Computed values

Q: What does r2SCAN meta-GGA give for SiTi (Fm-3m) ((001) plane strained biaxially by -0.5%)?
A: The density of states at the Fermi level is 0.214 states/eV per atom, the Fermi-surface average of v_F is 3.442 10⁵ m/s, the strain energy per atom is 0.717 meV per atom and the mean in-plane normal stress in the tension-positive convention is -1.420 GPa.

Q: What does RPBE give for NaLaTi2O6 (sodium lanthanum titanate) (P4/mmm)?
A: The theoretical E_g is 1.99 eV.

Q: What does HSE06@PBE give for Y2SSe2 (P-6m2) ((0001) plane strained biaxially by +2%)?
A: The theoretical minimum vertical band gap is 2.566 eV.

Q: What does DFT (PBEsol) give for Zr7NbN8 (C2/m)?
A: The mean distance d_avg of the 6 nearest atoms from the Zr site is 2.265 Å.

Q: What does WC give for GdCrGe3 (P6_3/mmc)?
A: The DOS within ~0.2 eV of E_F is 0.425 states/eV per atom, the spin polarization P close to the Fermi level is -65.36 % and the maximum spin magnetic moment on a single atom is 6.804 Bohr magnetons.

Task: estimate the DFT (PBEsol) result for CrN (chromium mononitride) (I4/mmm) ([001] axis strained by +2%, remaining dimensions unchanged) (remark: doubtful).
Answer: DOS within ~0.4 eV of E_F 0.638 states/eV per atom

Task: estimate the PW91 result for ordered BaZr0.5Ti0.5Se3 (Pmm2) (remark: doubtful: it includes the strain energy of another functional's geometry).
Answer: formation energy -1.64 eV atom⁻¹

Task: estimate the DFT (PBEsol) result for Ba2Mn2Sb2O (P6_3/mmc).
Answer: theoretical E_g 0.00 eV
Experiment gives it a band gap of 0.61 eV (single crystal, transport gap).

Task: estimate the DFT-LDA result for PtNiGeSi (Pmn2_1) ((100) plane strained biaxially by +1.6%).
Answer: DOS within ~0.2 eV of E_F 0.295 states/eV per atom, strain energy per atom 4.173 meV per atom and mean in-plane normal stress in the tension-positive convention 3.031 GPa

Task: estimate the DFT (PBE) result for Na6ZnSn2 (C2/m).
Answer: DOS within ~0.2 eV of E_F 0.121 states/eV per atom

Task: estimate the MACE-MPA-0 (machine-learned potential) result for InAl5N5Sb (P3m1) ((0001) plane strained biaxially by -1%).
Answer: strain energy per atom 1.990 meV per atom and mean in-plane normal stress in the tension-positive convention -2.401 GPa

Q: What does r²SCAN0 give for Na6SiWO8 (P2) ((100) plane strained biaxially by +1%)?
A: The theoretical E_g is 5.57 eV.

Q: What does DFT (PBEsol) give for corundum-type gallia ((0001) plane strained biaxially by -2.4%)?
A: The volume is 9.4 Å³/atom.
Experimentally, unstrained Ga2O3 (C2/m) has a volume of 10.44 Å³/atom (273 K, diffraction).

Q: What does PBE+D3(BJ) give for MgZn6O7 (Imm2) ((001) plane strained biaxially by +2%)?
A: The volume is 12.2 Å³/atom.

Task: estimate the DFT (PBEsol) result for hexagonal InGaO3 (P63/mmc) (at 3 GPa).
Answer: theoretical E_g 1.64 eV
In the lab, InGaO3 (β-Ga2O3 type, C2/m) at ambient pressure shows a band gap of 3.3 eV (approximate).

Q: What does GFN1-xTB (tight binding) give for W4S3Se4Te (Cm) (-1.6% uniaxial strain along [010])?
A: The volume is 17.9 Å³/atom.

Task: estimate the DFT (PBEsol) result for simple cubic elemental tin (at p = 2 GPa).
Answer: a 2.993 Å, D_calc 7.350 g/cm^3, ⟨d_NN⟩ 2.993 Å, minimum distance from Sn to its nearest neighbors 2.993 Å, maximum distance from Sn to its first-shell neighbors 2.993 Å and ΔV/V -3.257 %
Measurements on Sn (β (white, body-centred tetragonal), I41/amd) at ambient pressure find a density of 7.29 g/cm³.

Q: What does DFT (PBEsol) give for TiMoN2 (Pmm2) (lattice fixed to that of CrMoN2)?
A: The ⟨d_NN⟩ is 2.079 Å and the mean distance d_avg of the 6 nearest atoms from the Ti site is 2.080 Å.

Q: What does TPSS give for NiSi (nickel monosilicide) (Pmmn) (uniaxial strain ε = -0.75% along [100])?
A: The DOS within ~0.2 eV of E_F is 0.271 states/eV per atom, the Fermi-surface average of v_F is 5.917 10⁵ m/s, the strain energy per atom is 0.207 meV per atom and the longitudinal stress in uniaxial tension (+) or compression (−) is -0.578 GPa.

Q: What does r2SCAN meta-GGA give for Pb3Sn2Se2Te3 (I4mm)?
A: The volume is 31.9 Å³/atom.

Task: estimate the DFT-LDA result for fluorite-type cobalt disilicide (Fm-3m) (uniaxial strain ε = -1.5% along [110]).
Answer: D_calc 5.235 g/cm^3, ⟨d_NN⟩ 2.277 Å, minimum distance from Co to its nearest neighbors 2.277 Å, maximum distance from Co to its first-shell neighbors 2.285 Å and average transverse strain 0.537 %
In the lab, unstrained CoSi2 (cubic, Fm-3m) shows a density of 4.95 g/cm³.

Task: estimate the PW91 result for ScLuO3 (P3m1) (uniaxial strain ε = -1% along [1-100]).
Answer: theoretical minimum vertical band gap 3.997 eV

Q: What does DFT (PBEsol) give for CuPt-ordered InAs0.5Sb0.5 ((11-20) plane strained biaxially by +1.6%) (remark: doubtful)?
A: The DOS within ~0.2 eV of E_F is 0.040 states/eV per atom.

Task: estimate the rev-vdW-DF2 result for MnCl2 (C2/m) (+2.4% biaxial strain in the (001) plane, other dimensions held).
Answer: ⟨d_NN⟩ 2.545 Å, minimum distance from Cl to its nearest neighbors 2.545 Å and maximum distance from Cl to its first-shell neighbors 2.552 Å